Formula; Symmetry; Case; measured; Functional; Remark; Result
TaSi4N7; F-43m; -; -; HSE; -; "computed least direct gap 3.03 eV; computed band gap with spin-orbit coupling 2.93 eV; density 4.81 g/cm³; energy above competing phases 191 meV/atom"
Y5Rh4Ge10(2 1 0) slab; P4/mbm; -; -; r²SCAN; -; surface energy 1.41 J/m²
BeV2O6; C2; -; -; derived from HSE06, and from the study of self-trapping (r²SCAN, with the carrier's self-interaction removed), with any spin-orbit correction; -; computed band gap, with any spin-orbit shift, less the depth of the self-trapped electron's level 3.19 eV
zinc dihydride (ZnH2); I-42d; -; -; r²SCAN+rVV10; -; "density 3.28 g/cm³; cohesive energy 2.04 eV/atom"
calcium superoxide (Ca(O2)2); I4/mmm; -; -; r²SCAN; -; volume 12.9 Å³ per atom
Zr3Os2Cd2; I4/mmm; -; -; GGA-PBEsol; -; "shear modulus 65 GPa; Young's modulus 167 GPa"
Bi2NiO4; P4/ncc; -; -; r²SCAN; -; net moment 0.00 μB per atom
MgCdZn2Te4; I-42m; -; -; r²SCAN+rVV10; -; energy of formation -0.64 eV per atom
W3O8(SO4); P21; (100) surface; -; r²SCAN+rVV10; -; "semilocal electron affinity 7.41 eV; semilocal ionisation energy 9.31 eV"
ordered CdI1.5Br0.5; Cmc2_1; -; -; HSE; -; energy of formation -0.80 eV per atom
MgHgTe2; Pmc21; -; -; r²SCAN+rVV10; -; bulk modulus 40 GPa
perovskite cadmium metatitanate; Pnma; element: O, temperature: 1200, vacancies: 2; -; PET-MAD corrected by r²SCAN, by classical dynamics; -; "log10 of O's tracer diffusion coefficient (or its upper limit) at 1200 K with 2% of its sites empty, in dynamics under a potential corrected by DFT -6.28 cm²/s; log ionic conductivity of O (or its upper limit) at 1200 K with 2% of its sites empty -0.64 log₁₀ of S/cm; activation energy of O's diffusion with 2% of its sites empty, in dynamics under a potential corrected by DFT 0.48 eV"
CsTa3Si6N12; P-62m; -; -; r²SCAN; the magnetic order is undecided; net moment 0.02 μB per atom
Mg2Ni2Ta2O9(1 0 0) slab; Pbcn; -; -; r²SCAN+U; -; ionization potential 5.92 eV
TaTe2; P-1; -; -; r²SCAN+D4; -; bulk modulus 29 GPa
YAl2BO6; P2_1/c; -; -; an estimate of Ce³⁺'s light (r²SCAN+U ΔSCF and a learned potential's force constants, scaled to measurement); -; estimated energy of Ce³⁺'s 5d-4f emission 2.95 eV
SrCuZnGaS4; Cc; P dopant on a S site; -; the study of a defect (r²SCAN, along one configuration coordinate); -; "room-temperature width of the acceptor's emission band 0.32 eV; defect's Huang-Rhys factor 11.5"
LiCd7Zn24HTe31; R3m; -; -; a learned potential, on a structure that the potential relaxed and DFT didn't; -; "volume by a learned potential, on a structure that it relaxed and DFT didn't 29.01 Å³ per atom; formation energy by a learned potential, on a structure that it relaxed and DFT didn't -0.530 eV per atom; energy above rivals by a learned potential, on a structure that it relaxed and DFT didn't 48 meV per atom"
Sc2Te3; C2/m; -; Sc2Te3 (phase not stated): density = 5.29 g/cm³, cohesive energy = 4.38 eV per atom (heats of formation); r²SCAN+rVV10; -; "density 5.28 g/cm³; energy above competing phases 44 meV/atom; cohesive energy 4.59 eV/atom"
Mg2NiCu2Si; C2/m; -; -; HSE; -; "density 5.23 g/cm³; energy above competing phases 12 meV/atom"
Ti6Sn2C; Fm-3m; face: (1 0 0); -; r²SCAN; -; "mean surface energy of the equilibrium shape 1.73 J/m²; flatness of the equilibrium shape 1; elongation of the equilibrium shape 1; sphericity of the equilibrium shape 0.93; formation energy of a 5 nm particle -0.290 eV per atom; share of the equilibrium shape on {100} 33 %"
wurtzite beryllium telluride; -; Sb dopant on a Te site; -; the study of a defect in HSE06 (with r²SCAN+rVV10's lattice and size correction); -; "defect's acceptor level by HSE06, above the valence-band top 0.42 eV; defect's deepest level by HSE06, from the nearer band edge 0.42 eV"
La4NiO8; Cmmm; -; -; r²SCAN+U; -; net moment 0.00 μB per atom
BaHfSi3O9; P-6c2; H interstitial; -; r²SCAN, against HSE06's band edges; -; "defect's donor level, below the conduction-band bottom 2.31 eV; defect's acceptor level, above the valence-band top 4.17 eV; defect's deepest level, from the nearer band edge 2.31 eV; formation energy of interstitial H⁺ at the valence-band top, from H2 gas -2.01 eV"